formula	space group	method	result	lab value
Mo3Al8	C2/m	r2SCAN	bulk modulus 153 GPa	-
CsAu3S2	P-3m1	r2SCAN	volume 30.0 Å³/atom	volume = 28.11 Å³/atom (diffraction)
Fe2CoNi	Pm-3m	r2SCAN	density 8.32 g/cm³; energy above competing phases 79 meV/atom; cohesive energy 4.76 eV/atom; states at Fermi level 1.06 per eV per atom	-
NbO2I	Pnma	HSE06+D3	formation energy -2.05 eV/atom	-
Cs3LiSi5	P4mm	r2SCAN	density 2.54 g/cm³; cohesive energy 3.04 eV/atom	-
Ag2TcCl6	R-3	r2SCAN+rVV10	net magnetic moment 0.00 μB/atom	-
He2MnMoF6	Fm-3m	r2SCAN	density 3.39 g/cm³; cohesive energy 3.63 eV/atom	-
ScAlBC	P-3m1	r2SCAN	volume 11.1 Å³/atom	-